Calculated properties

[HSE06 hybrid DFT] tetragonal AsCa2Cs2P [P4mm]: theoretical energy gap = 2.31 eV
[TASK] orthorhombic Cd3MgSe2Te2 [Cmm2]: theoretical energy gap = 2.29 eV
[MS2] tetragonal Ga2MoRh3 [P4/mmm]: theoretical energy gap = 0.00 eV
[DFT (PBEsol)] monoclinic Al3AsPSb [Cm], sheared by +2.25% between the [010] and [001] axes: theoretical energy gap = 0.56 eV
[r2SCAN meta-GGA] HfMoGa [I4mm]: theoretical energy gap = 0.00 eV
[HISS] tetragonal InLiMg2S4 [I-42m]: theoretical energy gap = 4.33 eV
[HISS+SOC] monoclinic Ag2Au2O4PbSn [C2]: theoretical energy gap = 1.85 eV
[PBEsol+D3] LiCaP [P63/mmc]: theoretical energy gap = 0.78 eV
[DFT-LDA] rhombohedral Pb5S4Se [R-3m]: theoretical energy gap = 0.29 eV
[HSE06 hybrid DFT] GeO [I4/m]: theoretical energy gap = 2.23 eV
[HSE06 hybrid DFT] tetragonal As4SnTl2Zn [I-42m], at the lattice parameters of ZnIn2SnAs4: theoretical energy gap = 0.00 eV
[HSE06 hybrid DFT] rhombohedral NaSe2Tl [R-3m]: theoretical energy gap = 0.76 eV
[rSCAN] Ba3InO [Pm-3m], +3% biaxial strain in the (001) plane: theoretical energy gap = 0.00 eV
[HSE06 hybrid DFT] Zr3STe5 [P3m1]: theoretical energy gap = 0.00 eV
[r2SCAN meta-GGA] Ba2CoSn [R3m]: theoretical energy gap = 0.00 eV
[DFT (PBEsol)] cubic Se4TaTl3 [I-43m]: theoretical energy gap = 2.01 eV
[PBEsol+D3(BJ)] nitratine (NNaO3): theoretical energy gap = 2.86 eV
[optB88-vdW] Na4Ag2PSb [Amm2]: theoretical energy gap = 0.73 eV
[DFT (PBEsol)] tetragonal CoTa2 [I4/mcm], under biaxial strain of +2% in the (110) plane: theoretical energy gap = 0.00 eV [measured: unstrained CoTa2 (C16, I4/mcm): band gap = 0 eV (a metal, no gap)]
[HSEsol] MgGeO3 [R32]: theoretical energy gap = 4.86 eV [measured: MgGeO3 (Pbca): optical gap = 5.68 eV (polycrystal, 295 K, diffuse reflectance)]
[vdW-DF3-opt2] hexagonal HfMoN4Zr2 [P-6m2]: theoretical energy gap = 0.00 eV
[HSE06 hybrid DFT] Sc2InGaN4 [R3m]: theoretical energy gap = 2.12 eV
[HSE06 hybrid DFT] trigonal Al2GaN2P [P3m1], -1.5% uniaxial strain parallel to [11-20]: theoretical energy gap = 0.00 eV
[WC] cubic CsLiO4S [F-43m]: theoretical energy gap = 5.52 eV
[evGW0@r²SCAN] monoclinic AgBaBrI2 [C2]: theoretical energy gap = 4.83 eV
[HSE06 hybrid DFT] Sr2PbO4 [Cmce], on the lattice of Sr2SnO4: theoretical energy gap = 2.91 eV [measured: unstrained Sr2PbO4 (orthorhombic Pbam): band gap = 1.75 eV (powder, 300 K, UV-Vis diffuse reflectance)]
[r2SCAN meta-GGA] tetragonal TeTi2 [I4/mmm]: theoretical energy gap = 0.00 eV
[r²SCANh] rhombohedral PbSSeSn [R3m], under 1.5 GPa pressure: theoretical energy gap = 0.31 eV
[HSE06 hybrid DFT] hexagonal O3PdSr [P6_322]: theoretical energy gap = 3.50 eV
[DFT (PBEsol)] orthorhombic Al3Bi2GaSb2 [Fmm2] (remark: doubtful: the gap is so narrow that the bands may be crossed or inverted): theoretical energy gap = 0.14 eV
[HSE06 hybrid DFT] orthorhombic C3NRu2Ti2 [Cmmm], at the lattice parameters of Ti2Nb2C3N: theoretical energy gap = 0.00 eV
[HSE06 hybrid DFT] tetragonal CN3Nb2Zr2 [P4mm]: theoretical energy gap = 0.00 eV